Computed values

crystal & space group & case & experiment & functional & remark & result \\
\hline
α-caesium chloride & - & +1.5% (001) biaxial strain, out-of-plane dimension fixed & unstrained CsCl (Pm-3m): band gap = 8.3 eV & GW (G₀W₀@PBE) & - & calculated energy band gap 7.32 eV \\
SnGeN2 & P21/c & - & - & PBE & - & volume per atom 17.0 Å³/atom \\
rhombohedral Sc2AlBiO6 & R3 & R3 configuration, 25% heteroatomic pairs & - & MACE-MPA-0+D3(BJ) (machine-learned potential) & - & volume per atom 11.6 Å³/atom \\
wurtzite Si0.5Ge0.5 & - & - & - & r2SCAN & doubtful: it includes the strain energy of another functional's geometry & E_form 0.04 eV/atom \\
monoclinic Ti5Nb2N7 & C2/m & - & - & PBE & - & volume per atom 9.9 Å³/atom \\
TiO2(B) & C2/m & +1.5% uniaxial strain along [010], other dimensions held & TiO2 (TiO2 (B), C2/m): band gap = 3.0 eV (n-type) & PBEsol & - & calculated energy band gap 2.70 eV \\
Cs2LiVO4 & Cmc21 & +2% biaxial strain in the (001) plane, other dimensions held & - & PBEsol & - & mean nearest-neighbor separation 2.087 Å; shortest Li nearest-neighbour distance 1.927 Å; longest Li–X distance (X = first-shell neighbor) 2.077 Å \\
α-cristobalite silicon(IV) oxide & - & - & C33 = 42.4 GPa (single crystal, Brillouin scattering), C44 = 67.2 GPa (single crystal, Brillouin scattering), Poisson's ratio = -0.16 (α-cristobalite, average over directions), Debye temperature = 475 K (cristobalite, low-temperature limit); SiO2 (amorphous): longitudinal speed of sound = 5900 m/s (silica glass); SiO2 (amorphous, fused silica): transverse speed of sound = 3763 m/s & PBE & - & elastic stiffness coefficient c33 44.47 GPa; elastic stiffness coefficient c44 72.41 GPa; νH -0.222; polycrystalline P-wave velocity 5.680 km s⁻¹; shear sound speed (polycrystalline) 4.365 km s⁻¹; Debye temperature derived from elastic moduli 559.0 K \\